DFT results

Zr10Ga3Sb3 [No. 189] | r2SCAN | volume 21 Å^3/atom
Y2Ta4Co3C3 [No. 15] | r2SCAN | volume 14 Å^3/atom
Tl3Np2VS6 [No. 12] | r2SCAN | volume 25 Å^3/atom
La3RhCu2In3 [P-62m] | r2SCAN | volume 24 Å^3/atom
Ca5Si3 [I4/mcm] | r2SCAN | volume 27 Å^3/atom; vs measured: volume = 27.13 Å³/atom (diffraction)
HgCrNpO6 [C2/c] | r2SCAN | volume 14 Å^3/atom
Sc2PtAs [Amm2] | r2SCAN | volume 19 Å^3/atom
Cu6NbVSe8 [No. 111] | r2SCAN | volume 22 Å^3/atom
RbScO2 [No. 194] | r2SCAN | volume 15 Å^3/atom; vs measured: volume = 14.63 Å³/atom (diffraction)
CaRhGe [No. 129] | r2SCAN | volume 20 Å^3/atom
Ti4Ta2Nb2Mo [No. 2] | r2SCAN | volume 17 Å^3/atom
LaIr2P [No. 63] | r2SCAN | volume 18 Å^3/atom